Computed values

Ni2SmSb2 (P4/nmm) / PBEsol (remark: not the ground state) / V/N: 19.3 Å³ per atom
Sn2ScLa3Sr2O12 (R3) / MACE-MPA-0 (machine-learned potential) / V/N: 15.0 Å³ per atom
Mg2GeSiAs4 (I-4) / r²SCAN / V/N: 24.1 Å³ per atom
Bi2PtSe (R-3m) / SevenNet-0 (machine-learned potential) (remark: doubtful: it relaxed to a cell whose proportions differ from the given one's by over 8%) / V/N: 26.4 Å³ per atom
InRh5Sc4 (P4/mmm) / PET-OMAD-S+D3(BJ) (machine-learned potential) / V/N: 15.5 Å³ per atom
Hg3ZnCd4Se4Te4 (Cm) / PBEsol / V/N: 30.6 Å³ per atom
NbMg2N3 (C2/c) / SevenNet-0 (machine-learned potential) / V/N: 12.6 Å³ per atom
Co4TiLiSi2 (P4/mmm) / PBEsol / V/N: 10.6 Å³ per atom
In2Ti3Ta3 (I4mm) / PET-OMAD-S (machine-learned potential) / V/N: 18.0 Å³ per atom
CoPt2 (P-62m) / PBEsol / V/N: 13.8 Å³ per atom
Al6RhIr5 (Cmmm) / SevenNet-0 (machine-learned potential) / V/N: 13.7 Å³ per atom
Al4CuTi2 (R3m) / r²SCAN / V/N: 15.6 Å³ per atom
Fe4CoPd2Cu (P4/mmm) / MACE-MPA-0 (machine-learned potential) / V/N: 12.9 Å³ per atom
Co3Ti4 (P6_3/m) / r²SCAN / V/N: 13.6 Å³ per atom
KLaZr2O6 (I-42m) / MACE-MPA-0 (machine-learned potential) / V/N: 14.3 Å³ per atom
Co2CeB2C (I4/mmm) / PBEsol / V/N: 10.7 Å³ per atom
GaCu2CaGe (Imm2) / r²SCAN / V/N: 17.4 Å³ per atom
NbP4 (C2/c) / PBEsol / V/N: 17.0 Å³ per atom
BiInS3 (Cm) / HSE06+D3(BJ) / V/N: 23.0 Å³ per atom
Mg2GeSiN4 (Pmn2_1) / PBEsol / V/N: 11.2 Å³ per atom
In5N2As2Sb (Cm) / PBEsol / V/N: 23.1 Å³ per atom
LiNaO2 (P-6m2) / HSE06 / V/N: 11.0 Å³ per atom
Zr5Ti3Se8 (Cm) / PBEsol / V/N: 18.8 Å³ per atom
AlAg (Fd-3m) / LDA / V/N: 15.7 Å³ per atom [measured: AlAg (R-3m): volume 17.18 Å³/atom (diffraction)]
Pt6Pd2Ru (Immm) / PBEsol (remark: doubtful: the cells may be in different spin or electronic states, so their differences needn't come from the stated change) / V/N: 14.7 Å³ per atom
TlSbTe2 (thallium antimony ditelluride) (C2/m) / PBEsol (remark: doubtful: it relaxed to a cell whose proportions differ from the given one's by over 8%) / V/N: 32.4 Å³ per atom [measured: TlSbTe2 (R-3m): volume 32.93 Å³/atom (diffraction)]
Co4Ru2WNb (P4mm) / SevenNet-0 (machine-learned potential) / V/N: 13.0 Å³ per atom
CoEuO3 perovskite / PBEsol / V/N: 10.3 Å³ per atom
Be2Cu4SiGeSe8 (Imm2) / PBEsol / V/N: 19.7 Å³ per atom
TiSe2O6 (P21/c) / r²SCAN / V/N: 14.1 Å³ per atom [measured: volume 13.75 Å³/atom (diffraction)]
PtHf3S4Te4 (P2/m) / rVV10 / V/N: 27.0 Å³ per atom
Pt4Ir3CoSi4 (I-42m) / PBEsol / V/N: 14.2 Å³ per atom